We ran SCAN+rVV10 on CaSn3Se4 (space group Pm-3m) and found that its average volume per atom is 26.7 Å^3/atom.

We ran DFT-PBEsol on InK2H5 (space group P4/mmm) and found that its B0 is 17 GPa.

When Ga2ScZr6P3 (space group C2/m) is calculated with DFT-PBEsol, the lowest zone-centre optic mode frequency (negative when imaginary) is -74.76 1/cm.

We ran hybrid DFT (HSE06) on TaRbF3 (space group Pm-3m) ((001)-plane biaxial strain: -2.25%) (remark: without LO-TO splitting) and found that its highest-frequency Γ mode without LO–TO splitting is 485 1/cm.

When SiO2 (space group P6322) is calculated with rev-vdW-DF2 (remark: without LO-TO splitting), the highest-frequency Γ mode without LO–TO splitting is 1244 1/cm. In experiments on SiO2 (rutile (stishovite), P42/mnm), the highest zone-centre phonon is 967 cm⁻¹ (Raman scattering).

When GaRhIrTi (space group F-43m) is calculated with WC, the average volume per atom is 14.2 Å^3/atom.

We ran DFT (r2SCAN) on RuCu8 (space group I4/mmm) (on the lattice of RuNi8) and found that its lowest zone-centre optic mode frequency (negative when imaginary) is 158.5 1/cm.

When ordered Nb3Te0.5Se0.5 (space group Pm-3) is calculated with DFT-PBEsol, the speed of sound (longitudinal, polycrystalline) is 5.700 km/s, the aggregate shear-wave velocity VS is 3.092 km/s and the elastic-constant Debye temperature TD is 398.0 K.

We ran PET-OMAD-S (machine-learned potential) on Al3In2CuY3 (space group P-62m) and found that its G_VRH is 42.62 GPa, its VRH Young's modulus is 107.1 GPa, its second-order elastic constant C11 is 113.6 GPa, its second-order elastic constant C12 is 49.62 GPa, its second-order elastic constant C13 is 54.72 GPa and its second-order elastic constant C33 is 115.3 GPa.

When Sn2AuSb (space group R-3m) ((0001)-plane biaxial strain: +2%) is calculated with PET-OMAD-S (machine-learned potential) (remark: without LO-TO splitting), the highest-frequency Γ mode without LO–TO splitting is 117 1/cm.

When Ti2NiAg (space group P4/mmm) is calculated with DFT-PBEsol, the elastic-constant Debye temperature TD is 347.9 K.

We ran DFT (r2SCAN) on Al4PdCu3Zr4 (space group P2/m) (remark: doubtful: the cells may be in different spin or electronic states, so their differences needn't come from the stated change) and found that its ΔH_mix relative to ZrCuAl (Imma) and ZrPdAl (Imma) is -4.772 meV/atom.

We ran WC on chalcostibite copper antimony disulphide ((001)-plane biaxial strain: -1.6%) and found that its total energy per atom referenced to zero strain is 3.354 meV/atom and its average in-plane normal stress (+ tensile, − compressive) is -1.682 GPa.

We ran DFT (r2SCAN) on Y2Ge (space group R-3m) and found that its DOS within ~0.2 eV of EF is 0.794 states/eV per atom and its mean Fermi velocity ⟨vF⟩ is 2.737 10⁵ m/s.

We ran DFT-PBEsol on ScAg2Zn (space group Fm-3m) and found that its B0 is 103 GPa.

We ran DFT-PBEsol on AlCo5 (space group Cmmm) and found that its theoretical electronic band gap is 0.00 eV.

When Se4O9 (space group R-3) is calculated with rVV10, the average volume per atom is 13.0 Å^3/atom.

When Zn3Pt (space group P-6m2) is calculated with optPBE-vdW, the basal-plane ρλ is 10.43 10⁻¹⁶ Ω m² and the c-axis resistivity–mean free path product is 9.141 10⁻¹⁶ Ω m².

We ran DFT-PBEsol on NiRuSi2 (space group P4mm) and found that its formation energy per atom is -0.56 eV/atom.

We ran DFT-PBEsol on HfCdN2 (space group R-3m) and found that its average volume per atom is 12.5 Å^3/atom.

We ran DFT-PBEsol on Zn2HgCdS4 (space group R3m) and found that its lowest zone-centre optic mode frequency (negative when imaginary) is 26.96 1/cm.

When Ta3ZrGe2 (space group Fmm2) is calculated with DFT-PBEsol, the resistivity ρ at 300 K is 37.1 μΩ-cm.

We ran SevenNet-l3i5 (machine-learned potential) on PtRu3Sc2 (space group R-3m) and found that its G_VRH is 46.67 GPa, its VRH Young's modulus is 129.2 GPa, its second-order elastic constant C11 is 279.9 GPa, its second-order elastic constant C12 is 166.6 GPa, its second-order elastic constant C13 is 138.5 GPa and its second-order elastic constant C33 is 239.2 GPa.

When ZnHg2CdTe4 (space group Amm2) is calculated with hybrid DFT (HSE06), the directionally averaged hole effective mass (harmonic mean) is 0.136 m_e and the ΔH_mix relative to Cd3ZnTe4 (Amm2) and Hg3ZnTe4 (Amm2) is 0.977 meV/atom.